Calculated properties

## bismuth telluride, atomically thin sheet, +2.25% biaxial strain in its plane
DFT-PBE results
ionization energy: 5.53 eV

## MoSi2C3 (space group P3m1)
SevenNet-0 (machine-learned potential) results
average volume per atom: 11.1 Å^3/atom

## ZrSiC2 (space group P6_3mc)
TPSS results
formation enthalpy: -0.07 eV per atom

## titanium (space group R-3m)
PW91 results
DOS within ~0.4 eV of E_F: 1.416 states/eV per atom

## silver nitrate (space group R3c), -2% uniaxial strain along [0001]
DFT-PBEsol results
calculated E_gap: 1.57 eV

## In3GaN2As2 (space group P3m1)
MACE-MPA-0 (machine-learned potential) results
formation enthalpy: 0.01 eV per atom

## SnCdO2 (space group P4mm), at 4 GPa
HSE06@PBE results
calculated E_gap: 0.76 eV

## MoCoSi (space group F-43m)
optB88-vdW results
remark: doubtful: the smearing may have much effect on the result
DOS within ~0.2 eV of E_F: 1.692 states/eV per atom
largest single-site spin moment (m_max): 0.000 μB

## NaAgBr2 (space group R-3m), on the lattice of AgNaCl2
DFT-PBE results
calculated direct band gap: 2.656 eV

## HfCo2Si2 (space group I4/mmm), +1.6% uniaxial strain along [001]
DFT-PBEsol results
average strain perpendicular to the loading direction: -0.447 %

## GaScCu2O4 (space group P-3m1)
MACE-MPA-0 (machine-learned potential) results
average volume per atom: 12.4 Å^3/atom

## ordered SnS0.5SeTe0.5, atomically thin sheet
PBE+D3(BJ) results
calculated E_gap: 0.00 eV

## anatase titanium dioxide (space group I4_1/amd), -2.25% uniaxial strain along [001]
GFN1-xTB (tight binding) results
lowest q = 0 optical phonon frequency ν_opt (minus sign if imaginary): 44.23 cm⁻¹

## HfMoCN (space group P3m1)
DFT-r2SCAN results
DOS within ~0.2 eV of E_F: 0.362 states/eV per atom
mean Fermi velocity ⟨v_F⟩: 3.556 10⁵ m/s

## ScB5P6 (space group P-62m)
DFT (LDA) results
DOS within ~0.4 eV of E_F: 0.177 states/eV per atom

## BaNi2GeSn (space group I4mm)
DFT-PBE results
DOS within ~0.2 eV of E_F: 0.673 states/eV per atom

## RuNbO4 (space group Cmmm), +2.4% biaxial strain in the (001) plane
DFT-PBE results
average volume per atom: 11.8 Å^3/atom

## β-quartz silica, +4.5% biaxial strain in the (0001) plane, other dimensions held
DFT-PBE results
remark: without LO-TO splitting
highest optical phonon frequency at Γ: 1053 cm⁻¹
experiment: unstrained SiO2 (P42/mnm): highest zone-centre phonon 966.2 cm⁻¹ (Raman)

## Bi2HfMg (space group R-3m)
r2SCAN+rVV10 results
DOS within ~0.2 eV of E_F: 0.284 states/eV per atom
mean Fermi velocity ⟨v_F⟩: 5.573 10⁵ m/s

## TiHf2O6 (space group Immm)
DFT-PBEsol results
calculated direct band gap: 1.605 eV

## ditantalum silicide (space group I4/mcm), +0.5% biaxial strain in the (001) plane
DFT-PBEsol results
DOS within ~0.2 eV of E_F: 0.559 states/eV per atom
total energy per atom referenced to zero strain: 0.908 meV per atom
mean biaxial stress (tension positive): 2.049 GPa

## TaZrC2 (space group P4/mmm)
PW91 results
DOS within ~0.4 eV of E_F: 0.280 states/eV per atom
energy relative to the R-3m ordering: 40.17 meV per atom

## Ge3N4 (space group P31c), +1.5% biaxial strain in the (0001) plane
DFT (LDA) results
calculated E_gap: 2.01 eV

## NaInB2C2 (space group P-3m1)
DFT-PBEsol results
formation enthalpy: 0.22 eV per atom